Computed values

ScGe [Pnma] by r2SCAN+SOC → average volume per atom 19 A^3/atom
NiSe (nickel selenide) [P-3m1, #164] by rVV10 → average volume per atom 19 A^3/atom; vs experimental value: NiSe (P63/mmc): volume 15.55 Å³/atom (diffraction)
CaYS2 [P4/mmm] by PET-OMat-S (machine-learned potential) → average volume per atom 22 A^3/atom
HgCdO2 [R-3m, #166] by SOGGA → average volume per atom 16 A^3/atom; vs experimental value: HgCdO2 (C2/m): volume 15.04 Å³/atom (diffraction)
Cu2PdHf2 [P4/mbm, #127] by SevenNet-0 (machine-learned potential) → average volume per atom 17 A^3/atom
Zn2CdMg2Se5 [R3m, #160] by HSE06 → average volume per atom 26 A^3/atom
InLi2SbSe4 [I-4m2, #119] by PBEsol → average volume per atom 22 A^3/atom
Ru4Sc5ZrMg2 [I4/mmm, #139] by r2SCAN → average volume per atom 19 A^3/atom
MoSiC2 [R3m] by PBEsol → average volume per atom 11 A^3/atom
Ti6C2N [P4_2/mnm, #136] by PBEsol → average volume per atom 13 A^3/atom
In3AlPt4Ta4 [P-43m, #215] by HSE06 → average volume per atom 20 A^3/atom
Ti2Zr2N3 [C2/m, #12] by MACE-MPA-0 (machine-learned potential) → average volume per atom 13 A^3/atom